Simulation summary

* ordered BaSe<sub>0.5</sub>S<sub>0.25</sub>Te<sub>0.25</sub> in Pmmm: DFT-r2SCAN theoretical E<sub>gap</sub> 2.11 eV
* SnSi<sub>4</sub>Ge in Cm: DFT-HSE06 (remark: doubtful) theoretical E<sub>gap</sub> 0.28 eV
* zinc blende SrO: mBJ theoretical E<sub>gap</sub> 5.16 eV; vs experimental value: SrO (Fm-3m): band gap 5.77 eV
* ordered Hg<sub>0.25</sub>Zn<sub>0.75</sub>Se<sub>0.25</sub>Te<sub>0.75</sub> in Pmm2, strained +2.25% in shear between [100] and [010]: DFT-HSE06 theoretical E<sub>gap</sub> 1.19 eV
* ordered In<sub>0.8</sub>Ga<sub>0.2</sub>As<sub>0.2</sub>P<sub>0.8</sub> in Imm2: DFT-PBEsol theoretical E<sub>gap</sub> 0.42 eV
* WRhAl in P3<sub>1</sub>12: HISS+SOC theoretical E<sub>gap</sub> 0.00 eV
* ZnO, under uniaxial strain of -0.5% in the [1-100] direction: optB88-vdW theoretical E<sub>gap</sub> 0.95 eV; vs experimental value: unstrained ZnO (wurtzite, P63mc): band gap 3.2 eV
* BaSe<sub>3</sub> in Aea2: DSH+SOC theoretical E<sub>gap</sub> 1.85 eV; vs experimental value: BaSe3 (P-421m): band gap 1.6 eV (powder, optical absorption edge)
* ZrRuSe in F-43m: DFT-HSE06 theoretical E<sub>gap</sub> 0.59 eV
* SrPtZn<sub>2</sub> in R3m: LDA (VWN) theoretical E<sub>gap</sub> 0.00 eV
* AsSeO in I4/mmm: DFT-PBEsol theoretical E<sub>gap</sub> 0.00 eV
* gamma′-Pt<sub>3</sub>Al, -2.4% isotropic strain within the (001) plane: MS2 theoretical E<sub>gap</sub> 0.00 eV
* KZnP in P-6m2: DFT-PBEsol theoretical E<sub>gap</sub> 0.86 eV
* GaBNAs in P-6m2, at a pressure of 1 GPa: HSE06+D3 theoretical E<sub>gap</sub> 0.39 eV
* Sc<sub>3</sub>Ir<sub>2</sub>In<sub>3</sub> in P-62m: vdW-DF-cx theoretical E<sub>gap</sub> 0.00 eV
* MgZrN<sub>2</sub> in R-3m, -2% isotropic strain within the (0001) plane: PBEsol0 theoretical E<sub>gap</sub> 2.48 eV